Calculated properties

Li7Sn3 (P21/m) by DFT (r2SCAN) → elastic modulus c44 11.9 GPa, elastic modulus c55 40.2 GPa, elastic modulus c66 38.8 GPa, elastic modulus c15 -17.1 GPa, elastic modulus c25 8.1 GPa, elastic modulus c35 8.1 GPa
PtSe2 (R-3m) by r2SCAN+rVV10 → elastic modulus c11 146 GPa, elastic modulus c12 49.2 GPa, elastic modulus c13 16.3 GPa, elastic modulus c33 35.2 GPa, elastic modulus c44 8.2 GPa, elastic modulus c14 -1.6 GPa
Mg3PtBi (P21/m) by DFT (r2SCAN) → elastic modulus c11 71.1 GPa, elastic modulus c12 31.9 GPa, elastic modulus c13 39.7 GPa, elastic modulus c22 108 GPa, elastic modulus c23 31.5 GPa, elastic modulus c33 58.7 GPa
AuS₂Sb (#15) by r2SCAN+rVV10 → elastic modulus c44 11.3 GPa, elastic modulus c55 18.1 GPa, elastic modulus c66 16.7 GPa, elastic modulus c15 -9.9 GPa, elastic modulus c25 -7.8 GPa, elastic modulus c35 2.4 GPa
AgAsB₂O₆ (#15) by r2SCAN+rVV10 → elastic modulus c11 48.1 GPa, elastic modulus c12 24.5 GPa, elastic modulus c13 18.7 GPa, elastic modulus c22 82.6 GPa, elastic modulus c23 47.3 GPa, elastic modulus c33 144 GPa
magnesium germanide (Mg₂Ge) (#189) by DFT (r2SCAN) → elastic modulus c11 116 GPa, elastic modulus c12 35.7 GPa, elastic modulus c13 27.6 GPa, elastic modulus c33 114 GPa, elastic modulus c44 27.9 GPa
MgRu₄Y₅ (#123) by DFT (r2SCAN) → elastic modulus c11 177 GPa, elastic modulus c12 49.5 GPa, elastic modulus c13 48.9 GPa, elastic modulus c33 102 GPa, elastic modulus c44 35.4 GPa, elastic modulus c66 31.3 GPa
Al₂MgPt₂Zr (#164) by DFT (r2SCAN) → elastic modulus c11 263 GPa, elastic modulus c12 133 GPa, elastic modulus c13 91.0 GPa, elastic modulus c33 176 GPa, elastic modulus c44 41.9 GPa, elastic modulus c14 -2.7 GPa
Y6CrGe2S14 (P1) by DFT (r2SCAN) → elastic modulus c11 63.1 GPa, elastic modulus c12 56.8 GPa, elastic modulus c13 55.6 GPa, elastic modulus c22 119 GPa, elastic modulus c23 41.4 GPa, elastic modulus c33 118 GPa
Ba₇SbSe₅ (#63) by r2SCAN+rVV10 → elastic modulus c11 62.7 GPa, elastic modulus c12 26.7 GPa, elastic modulus c13 19.4 GPa, elastic modulus c22 50.5 GPa, elastic modulus c23 23.4 GPa, elastic modulus c33 54.8 GPa
lanthanum oxyorthosilicate (La₂SiO₅) (#15) by DFT (r2SCAN) → elastic modulus c44 44.0 GPa, elastic modulus c55 54.3 GPa, elastic modulus c66 33.2 GPa, elastic modulus c15 2.2 GPa, elastic modulus c25 4.1 GPa, elastic modulus c35 22.7 GPa
Ca₂IrO₆Ru (#12) by DFT (r2SCAN) → elastic modulus c44 62.1 GPa, elastic modulus c55 73.7 GPa, elastic modulus c66 93.4 GPa, elastic modulus c15 0.6 GPa, elastic modulus c25 1.4 GPa, elastic modulus c35 -9.6 GPa
bytízite (Cu₃SbSe₃) by DFT (r2SCAN) → elastic modulus c44 23.3 GPa, elastic modulus c55 18.6 GPa, elastic modulus c66 25.1 GPa
MgO₆TeZn₂ (#15) by DFT (r2SCAN) → elastic modulus c46 5.5 GPa
LaP₄Ru₄ (#123) by DFT (r2SCAN) → elastic modulus c11 266 GPa, elastic modulus c12 134 GPa, elastic modulus c13 86.3 GPa, elastic modulus c33 158 GPa, elastic modulus c44 20.4 GPa, elastic modulus c66 139 GPa
Ga₃N₈Sr₈ (#12) by DFT (r2SCAN) → elastic modulus c46 0.4 GPa
AuInSi₂Te₆ (#15) by r2SCAN+rVV10 → elastic modulus c11 46.3 GPa, elastic modulus c12 15.0 GPa, elastic modulus c13 17.1 GPa, elastic modulus c22 21.4 GPa, elastic modulus c23 24.9 GPa, elastic modulus c33 46.1 GPa
CrMn₃S₆ (#148) by DFT (r2SCAN) → elastic modulus c15 10.7 GPa
C8H6O6Pb (P-1) by r2SCAN+rVV10 → elastic modulus c45 -1.7 GPa, elastic modulus c46 3.6 GPa, elastic modulus c56 -0.9 GPa
Ti3C2 (C2/m) by DFT (r2SCAN) → elastic modulus c44 113 GPa, elastic modulus c55 121 GPa, elastic modulus c66 137 GPa, elastic modulus c15 10.5 GPa, elastic modulus c25 -4.5 GPa, elastic modulus c35 2.8 GPa
cubic ETO by DFT (r2SCAN) → elastic modulus c11 365 GPa, elastic modulus c12 111 GPa, elastic modulus c44 107 GPa [observed: C11 307.2 GPa (cubic perovskite, single crystal, 288 K, resonant ultrasound spectroscopy), C12 107.1 GPa (at 288 K, by resonant ultrasound spectroscopy, on a single crystal), C44 116.3 GPa (cubic perovskite, single crystal, 288 K, resonant ultrasound spectroscopy)]
Cu₂(CH₄N₂S)(CN)₂ (#4) by DFT (r2SCAN) → elastic modulus c44 16.3 GPa, elastic modulus c55 7.3 GPa, elastic modulus c66 5.4 GPa, elastic modulus c15 -1.9 GPa, elastic modulus c25 -2.8 GPa, elastic modulus c35 -3.5 GPa
Ba₂Eu₃Si₇ (#189) by DFT (r2SCAN) → elastic modulus c11 99.8 GPa, elastic modulus c12 33.0 GPa, elastic modulus c13 29.4 GPa, elastic modulus c33 99.9 GPa, elastic modulus c44 33.7 GPa
HfFeIr4Zn2 (P4/mmm) by DFT (r2SCAN) → elastic modulus c11 394 GPa, elastic modulus c12 122 GPa, elastic modulus c13 197 GPa, elastic modulus c33 330 GPa, elastic modulus c44 137 GPa, elastic modulus c66 73.5 GPa
Au2InSbSe4 (P1) by r2SCAN+rVV10 → elastic modulus c44 17.8 GPa, elastic modulus c55 6.8 GPa, elastic modulus c66 13.8 GPa, elastic modulus c14 2.4 GPa, elastic modulus c15 -1.7 GPa, elastic modulus c16 3.4 GPa
CoNi6Ga (P4/mmm) by DFT (r2SCAN) → elastic modulus c11 290 GPa, elastic modulus c12 173 GPa, elastic modulus c13 166 GPa, elastic modulus c33 290 GPa, elastic modulus c44 137 GPa, elastic modulus c66 145 GPa
CuGa₂Se₄ (#111) by DFT (r2SCAN) → elastic modulus c11 65.6 GPa, elastic modulus c12 47.1 GPa, elastic modulus c13 35.0 GPa, elastic modulus c33 69.0 GPa, elastic modulus c44 29.4 GPa, elastic modulus c66 28.3 GPa
AgAsS₂ (#15) by DFT (r2SCAN) → elastic modulus c11 52.7 GPa, elastic modulus c12 20.6 GPa, elastic modulus c13 23.8 GPa, elastic modulus c22 27.8 GPa, elastic modulus c23 11.8 GPa, elastic modulus c33 36.9 GPa
beta-V2O5 (P21/m) by r2SCAN+rVV10 → elastic modulus c44 32.7 GPa, elastic modulus c55 35.3 GPa, elastic modulus c66 74.9 GPa, elastic modulus c15 3.7 GPa, elastic modulus c25 -1.0 GPa, elastic modulus c35 -5.2 GPa
C₅H₈N₄O₆ (#2) by r2SCAN+rVV10 → elastic modulus c11 24.1 GPa, elastic modulus c12 20.1 GPa, elastic modulus c13 20.2 GPa, elastic modulus c22 35.9 GPa, elastic modulus c23 23.6 GPa, elastic modulus c33 42.2 GPa
AlBO₄Sn (#62) by DFT (r2SCAN) → elastic modulus c11 120 GPa, elastic modulus c12 49.4 GPa, elastic modulus c13 76.5 GPa, elastic modulus c22 269 GPa, elastic modulus c23 72.6 GPa, elastic modulus c33 144 GPa
C₈H₁₈O₁₂U (#2) by r2SCAN+rVV10 → elastic modulus c45 2.0 GPa, elastic modulus c46 2.2 GPa, elastic modulus c56 2.6 GPa